DFT results

MACE-MPA-0 (machine-learned potential) run on Mg4Ag6InHg in P2/m, 1/1 superlattice finished: V/N = 19 A^3/atom
SOGGA run on NbPd3 in Pmmn finished: heat of formation = -0.5 eV per atom
HISS run on BaAuSn in Pnma finished: V/N = 29 A^3/atom
PBEsol run on InGaAs2 in P3m1, 1 + 1 superlattice finished: V/N = 25 A^3/atom
rSCAN run on HfZrNi2Au2Si4 in P-4m2, 1 + 1 superlattice (remark: doubtful: it includes the strain energy of another functional's geometry) finished: heat of formation = -0.5 eV per atom
HSE06 run on Ti6SnGeN2 in C2/m, 2/2 superlattice finished: theoretical band gap Eg = 0.0 eV
AM05 run on Hf2Al3 in Fdd2 (remark: doubtful: it includes the strain energy of another functional's geometry) finished: heat of formation = -0.4 eV per atom
r2SCAN+D3(BJ) run on α-silver aluminium oxide (remark: doubtful) finished: hole effective mass (harmonic mean over directions) = 1.128 m_0
PBEsol run on Cs2BiSbTe4 in Pm, 2 + 2 superlattice finished: average electron effective mass = 0.14 m_0
r2SCAN run on ordered Hf0.5Zr0.5In3 in I4mm, 1/1 superlattice finished: V/N = 22 A^3/atom
LDA run on RuCoCuAl in P4mm finished: magnetization M = 0.4 Bohr magnetons per atom
r2SCAN+rVV10 run on cubic zirconium(IV) carbide finished: V/N = 13 A^3/atom [measured: volume 12.98 Å³/atom (298 K, diffraction)]